Computed values

We ran PBEsol on CuPt-ordered Ga₂AsSb [R3m, no. 160] and found that its density of states within about 0.2 eV of the Fermi energy is 0.035 states/eV per atom.
We ran PBEsol on cubic perovskite SrNbO₃ and found that its VRH shear modulus G is 89.22 GPa, its VRH-averaged elastic modulus E is 231.4 GPa, its single-crystal elastic constant C11 is 385.3 GPa, its single-crystal elastic constant C12 is 91.73 GPa, its single-crystal elastic constant C44 is 63.18 GPa and its Poisson's ratio νH in the Hill approximation is 0.297.
We ran PBEsol on scheelite-type AgReO₄ and found that its theoretical lowest direct band-gap energy E_dir is 1.872 eV.
We ran r2SCAN on PtPdSi₂ [Pmn2₁, no. 31] (-4.5% uniaxial strain along [100]) and found that its V/N is 14.8 Å³ per atom.
We ran MACE-MPA-0 (machine-learned potential) on HfZrO4 [Pc] (+2% biaxial strain in the (100) plane, other dimensions held) and found that its strain energy per atom is 12.87 meV per atom and its average of the two in-plane principal stresses (tension taken as positive) is 7.915 GPa.
When ZrWC [P3m1, no. 156] is calculated with PET-OMAD-S (machine-learned potential), the V/N is 14.1 Å³ per atom.
We ran MACE-MPA-0 (machine-learned potential) on TaWCN [Pmm2, no. 25] and found that its incompressibility is 360 GPa.
When Ag3In3SnSb [Pmm2] is calculated with PBE (remark: doubtful: the k-mesh, or the interpolation on it, may be too coarse), the density of states within about 0.2 eV of the Fermi energy is 0.367 states/eV per atom.
We ran PBEsol on ZrTiO4 [Cmmm] (+2% biaxial strain in the (001) plane, other dimensions held) and found that its theoretical E_gap is 1.99 eV. In the lab, unstrained ZrTiO4 (alloy, Pbcn) shows a band gap of 3.65 eV (diffuse reflectance at room temperature).
When Li2SrTa2O7 [I4/mmm] (-1.5% uniaxial strain along [001]) is calculated with r2SCAN, the theoretical E_gap is 2.69 eV. In experiments on unstrained Li2SrTa2O7 (I4/mmm), the band gap is 3.9 eV (powder, diffuse reflectance).
When Li₃VO₄ [Pmn2₁, no. 31] (+1.5% biaxial strain in the (001) plane, other dimensions held) is calculated with PET-OMat-S+D3(BJ) (machine-learned potential), the strain energy per atom is 2.513 meV per atom and the average of the two in-plane principal stresses (tension taken as positive) is 2.474 GPa.
We ran PBEsol on HfSnSi2O8 [Pm] and found that its V/N is 10.0 Å³ per atom.
When CoRu₂ [P3̄m1, no. 164] (on the lattice of CoAl2) is calculated with PBE, the magnetic moment is 0.55 μB/atom.
When AgSbBr₄ [P2/m, no. 10] (at 1 GPa) is calculated with HSE06, the theoretical lowest direct band-gap energy E_dir is 2.154 eV.
We ran PBEsol on Sr2HfZrO6 [I4/m] and found that its V/N is 13.6 Å³ per atom.
When Ti2Mo2CN3 [P3m1] (-1.5% uniaxial strain along [0001]) is calculated with PBE, the theoretical E_gap is 0.00 eV.
When Ba₂VNbO₆ [P4/mmm, no. 123] (-0.75% uniaxial strain along [001]) is calculated with PBEsol, the density of states within about 0.2 eV of the Fermi energy is 0.294 states/eV per atom, the spin polarisation near the Fermi level is 39.33 %, the strain energy per atom is 0.686 meV per atom and the uniaxial stress (tension positive) is -1.983 GPa.
When Sr₂HfMnO₆ [P4/mmm, no. 123] (at 20 GPa) is calculated with r2SCAN (remark: not the ground state), the largest atomic spin magnetic moment is 2.703 μB.
We ran PBEsol on ScFeO3 [R3m] and found that its density of states within about 0.2 eV of the Fermi energy is 0.530 states/eV per atom, its spin polarisation near the Fermi level is -64.52 % and its largest atomic spin magnetic moment is 2.259 μB. Experimentally, ScFeO3 (R3c) has an ordered moment of 3.71 μB (for Fe, 5 K, neutron powder diffraction).
We ran MACE-MPA-0 (machine-learned potential) on Sn2BiTaO6 [R-3] and found that its lowest zone-centre optic mode frequency (negative when imaginary) is -94.67 1/cm.
When ZrMoS₄ [P2/m, no. 10] (at 8 GPa) is calculated with GFN1-xTB (tight binding) (remark: doubtful: it relaxed to a cell whose proportions differ from the given one's by over 8%), the V/N is 17.3 Å³ per atom.
We ran HSE03 on Te11Se [C2] (+2% biaxial strain in the (001) plane) and found that its theoretical lowest direct band-gap energy E_dir is 0.179 eV.
When Y₂Sc₂GaN₅ [R3m, no. 160] is calculated with r2SCAN (remark: doubtful: it includes the strain energy of another functional's geometry), the E_form is -1.65 eV/atom.
When B₄Al₄NP₇ [Cm, no. 8] is calculated with SevenNet-0 (machine-learned potential), the E_form is -0.20 eV/atom.
When KHAs₂O₆ [P2₁/c, no. 14] (+1.2% biaxial strain in the (100) plane) is calculated with PBE, the electron band mass is 0.56 m0.
We ran PET-OMAD-S (machine-learned potential) on Cs₂Ge₂Cl₃Br₃ [P4̄m2, no. 115] (remark: without LO-TO splitting) and found that its highest-frequency Γ mode without LO–TO splitting is 190 1/cm.
When Mn₃Ni₄ZnO₁₂ [Im3̄, no. 204] is calculated with PBE+U, the a-axis lattice constant is 7.326 Å.
We ran HSE06 on calcite-type MgCO₃ and found that its theoretical E_gap is 7.13 eV.
When PtAgCu₃ [R3m, no. 160] (+2.4% biaxial strain in the (11-20) plane) is calculated with PBE, the V/N is 14.5 Å³ per atom.
When AgSbOTe [P3m1, no. 156] (at 4 GPa) is calculated with PBE+D3(BJ), the a-axis lattice constant is 3.348 Å, the cell length c is 24.28 Å, the crystallographic density Dx is 7.891 g/cm^3, the avg. NN distance rNN is 2.429 Å, the minimum first-shell coordination distance d_min of Ag is 2.306 Å and the distance from silver to the furthest atom in its first coordination sphere is 2.906 Å.
We ran PBEsol on HfTiN₂ [P4/mmm, no. 123] (at 5 GPa) and found that its density of states within about 0.2 eV of the Fermi energy is 0.383 states/eV per atom and its avg. Fermi velocity vF is 7.825 10⁵ m/s.
We ran PBEsol on LaYAl₂O₆ [I4̄2m, no. 121] (+1.6% biaxial strain in the (001) plane) and found that its V/N is 10.6 Å³ per atom.